DFT results

formula	symmetry	system	functional	remark	E_f [eV per atom]	experimental value
Zn4S2SeTe	I-4	-	r²SCAN	-	-0.81	-
VNbC2	P4/mmm	periodic 1/1 multilayer	MS2	-	-0.43	-
ordered Ba0.5Sr0.5S3	C2	periodic 1/1 multilayer	LDA	doubtful: it includes the strain energy of another functional's geometry	-1.18	-
ordered Mo0.75W0.25SSe	Pm	-	r²SCAN+D3(BJ)	-	-0.88	-
MnLi2Cl4	Cmmm	-	r²SCAN	-	-1.88	-
HgCaGe	P6_3/mmc	-	GGA-PBEsol	-	-0.51	-
ordered Hf1.5Ti1.5Al	Pmm2	periodic 1/1 multilayer	MACE-MPA-0 (machine-learned potential)	-	-0.21	-
VBi2SbO8	P2/c	periodic 2/2 multilayer	GGA-PBEsol	-	-1.65	-
In3Ga3P4As2	C222	1 + 1 superlattice	MS2	doubtful: it includes the strain energy of another functional's geometry	-0.29	-
dimagnesium tricarbide	C2/m	-	LAK	-	0.09	Mg2C3 (Pnnm): formation enthalpy 79.5 kJ/mol (298 K)
Cu3Pt	R-3m	-	PET-OMAD-S (machine-learned potential)	-	-0.06	Cu3Pt (Pm-3m): formation enthalpy -43.2 kJ/mol
Ca6SnGeO2	P4/mmm	1 + 1 superlattice	r²SCAN+rVV10	doubtful: it includes the strain energy of another functional's geometry	-1.80	-
MoCrP2	P-6m2	periodic 2/2 multilayer	r²SCAN+rVV10	doubtful: it includes the strain energy of another functional's geometry	-0.53	-
Cu6PtNi	P4/nmm	periodic 2/2 multilayer	GGA-PBEsol	-	-0.06	-
Ga2AlIr2YLa	Cm	periodic 1/1 multilayer	MACE-MPA-0 (machine-learned potential)	-	-0.76	-
ordered TiTa0.5Nb0.5	P2_1/m	periodic 2/2 multilayer	r²SCAN	-	0.06	-
ordered ZrIn0.5Al0.25Ga0.25	Cmmm	periodic 1/1 multilayer	MACE-MPA-0 (machine-learned potential)	-	-0.37	-
InScTe2	P-6m2	periodic 4/4 multilayer	GGA-PBEsol	-	-0.76	-
NiCoV2Si2	P-3m1	periodic 2/2 multilayer	GGA-PBEsol	-	-0.58	-
ordered Zr0.5Ti0.5S	Pmmn	periodic 2/2 multilayer	r²SCAN	-	-1.65	-
CoScBC	Pmm2	periodic 3/3 multilayer	GGA-PBEsol	-	-0.35	-
Al2PdNiTc2Ti2	P-4m2	periodic 2/2 multilayer	HSE	doubtful: it includes the strain energy of another functional's geometry	-0.76	-
SnPb5Se6	P4/mmm	-	r²SCAN+rVV10+SOC	-	-0.55	-
Hf2ZrTiC2Si2	Pm	1 + 1 superlattice	SevenNet-l3i5 (machine-learned potential)	-	-0.86	-